Calculated properties

Ni₆BSi₂ (P-62m, No. 189), (0001)-plane biaxial strain: +0.5% by rSCAN → density of states within about 0.2 eV of the Fermi level 0.441 states/eV per atom
Hf₄CN₃ (Cmmm, No. 65) by SevenNet-0 (machine-learned potential) → formation energy -1.64 eV per atom
VN (P6₃/mmc, No. 194), (0001)-plane biaxial strain: -1% by LDA → volume 8.1 Å³ per atom; vs measured: unstrained VN (Fm-3m): volume = 8.82 Å³/atom (293 K, diffraction)
K₆ZnS₄ (P6₃mc, No. 186) by GGA-PBEsol → volume 28.1 Å³ per atom